Calculated properties

Within HSE06 hybrid DFT, FeRh₂Co [I4̄m2, no. 119] is found to have a theoretical energy gap of 0.00 eV.

A (112̄0) surface slab of Fe₆Co (~10 Å thick ({321} of the parent cubic lattice), outermost Fe replaced by Ru) was studied in DFT (PBEsol), where its theoretical energy gap equals 0.00 eV.

a (010)-oriented SrPb₄Se₅ surface [Immm, no. 71] (12.2 Å thick layer) was studied in HSEsol, where its theoretical energy gap equals 1.62 eV.

As measured, In2Te3 (α, F-43m) has a band gap of 1.1 eV (298 K). Within r2SCAN meta-GGA, In₂Te₃ [R3̄c, no. 167] is found to have a theoretical energy gap of 0.00 eV.

Within HSE06 hybrid DFT, a (100)-oriented SrIr₂In₂ surface [I4/mmm, no. 139] (4.5 Å thick layer) is found to have a theoretical energy gap of 0.00 eV.

Within DFT (PBEsol), the (100) surface of MnVSb2O8 [Cmmm] (9.7 Å film) is found to have a theoretical energy gap of 0.00 eV.

A nanosheet of Nb₃WSe₈ [Cm, no. 8] (1L) was studied in HSE06+D3(BJ), where its theoretical energy gap equals 0.00 eV.

Within HISS, a (112̄0) surface slab of KCuCl₂ (roughly 10 angstroms thick, using the ordered phase's crystallographic axes) is found to have a theoretical energy gap of 5.46 eV.

Within BEEF-vdW, Ti₂FePdSb₂ [I4̄2d, no. 122] is found to have a theoretical energy gap of 0.71 eV.

In experiments on In0.2Al0.8N (alloy, P63mc), the band gap is 4.44 eV (film, in the basal plane, 300 K, spectroscopic ellipsometry). a (100)-oriented ordered In₀.₂Al₀.₈N surface [I4̄, no. 82] (3.5 Å thick layer) was studied in HISS, where its theoretical energy gap equals 1.92 eV.

Within DFT (PBEsol), Sr₂Ir₂Si₅Ge [Amm2, no. 38] is found to have a theoretical energy gap of 0.00 eV.

Au₃Ag [Cmmm, no. 65] was studied in HISS, where its theoretical energy gap equals 0.00 eV.